DFT results

According to OFR2, CoPtTiZn (I-4m2) has a calculated band-gap energy of 0.0 eV.
According to r²SCAN+D3(BJ), C10H8N2 (P21/c) (at 3 GPa) has an electron band mass of 3.30 mₑ.
According to mBJ, LiO2Sc (R-3m) has a calculated Eg^dir of 6.223 eV.
At the HSE level, GeSi (P-6m2) (-0.75% isotropic strain within the (10-10) plane) shows a calculated Eg^dir of 1.401 eV, an E(ε) − E(0) of 1.661 meV per atom and a ⟨σ∥⟩ (tension positive) of -1.559 GPa.
At the GGA-PBEsol level, Co20FeMnNi2 (Amm2) (remark: doubtful) shows a formation energy from the elements of 0.0 eV/atom.
According to PET-OMat-S (machine-learned potential), TaOsAgO6 (P312) (+2% biaxial strain in the (0001) plane, other dimensions held) has an E(ε) − E(0) of 8.715 meV per atom and a ⟨σ∥⟩ (tension positive) of 5.144 GPa.
At the BEEF-vdW level, C3GaTi4 MAX phase (+2% isotropic strain within the (0001) plane) shows a DOS within ~0.4 eV of EF of 0.274 states/eV per atom.
According to GGA-PBEsol, CdNiPdSc (P-43m) has an atomic volume of 16 Å³/atom.
At the MACE-MPA-0 (machine-learned potential) level, BiScZr (I4/mmm) (remark: without LO-TO splitting) shows a top zone-centre optical mode of 183 cm⁻¹.
At the r²SCAN level, C4Si4SnV (Cm) (keeping the PbSi4C4Sn lattice) shows a largest single-site spin moment (m_max) of 0.991 μ_B.
At the GGA-PBEsol level, Sc3Ni4Zn2 (C2/m) shows an atomic volume of 14 Å³/atom.
According to r²SCAN, Mo13Nb3 (Amm2) (-0.8% isotropic strain within the (001) plane) has a longest Nb bond length in the first coordination shell of 2.771 angstrom and an out-of-plane strain normal to (001) of 0.835 %.
According to DFT-LDA, Fe5In (P-3m1) has a net spin moment of 1.8 μ_B/atom.
According to mTASK, LaPPbSe (R3m) has an electron band mass of 0.65 mₑ.
According to GGA-PBEsol, InNb3 (P4/mmm) has a C33 of 195.6 GPa, a C44 of 69.59 GPa, a ν_VRH of 0.325, a polycrystalline longitudinal elastic wave velocity vl of 5.161 km/s, a polycrystalline transverse sound velocity of 2.629 km/s and a Debye temperature derived from elastic moduli of 332.6 K.
According to r²SCAN, CuInO6Si2 (R3) (-0.5% isotropic strain within the (0001) plane) has an atomic volume of 10 Å³/atom.
According to r²SCAN, CrHfN6Zr4 (C2/m) has a density of 7.278 g/cm³, an average distance from each atom to its closest neighbor of 2.073 angstrom, an a of 12.42 angstrom, a b lattice parameter of 3.237 angstrom, a c-axis length of 8.131 angstrom and a conventional unit cell angle β of 108.4 deg.
According to MACE-MPA-0+D3(BJ) (machine-learned potential), CdSn3O4 (I4mm) (at 4 GPa) has an atomic volume of 16 Å³/atom.
At the BEEF-vdW level, Fe5NiPt4 (P4/mmm) (uniaxially strained by -1.5% along [001]) shows a DOS within ~0.2 eV of EF of 0.703 states/eV per atom, a near-EF spin polarization of -48.34 % and a largest single-site spin moment (m_max) of 2.854 μ_B.
At the PET-OMat-S+D3(BJ) (machine-learned potential) level, Ba6SSe3Te2 (C2/m) shows a formation energy from the elements of -2.0 eV/atom.
At the EAM (force field) level, Co2PtNi (Amm2) (-1.5% biaxial strain in the (100) plane) shows an E(ε) − E(0) of 5.685 meV per atom and a ⟨σ∥⟩ (tension positive) of -5.393 GPa.
According to rVV10, C2H8N4O3 (P2_1/c) (under 1.5 GPa) has an atomic volume of 8 Å³/atom. As measured, C2H8N4O3 (P21/c) at ambient pressure has a volume of 8.65 Å³/atom (293 K, diffraction).
According to r²SCAN, Pd5SeY (P4/mmm) (uniaxially strained by -1.5% along [001]) has an E(ε) − E(0) of 0.844 meV per atom and a longitudinal stress in uniaxial tension (+) or compression (−) of -1.164 GPa.
At the r²SCAN+rVV10 level, SSe5W3 (Cm) shows a density of 8.727 g/cm³, an average distance from each atom to its closest neighbor of 2.457 angstrom, an a of 14.07 angstrom, a b lattice parameter of 3.333 angstrom, a c-axis length of 8.785 angstrom and a conventional unit cell angle β of 115.3 deg.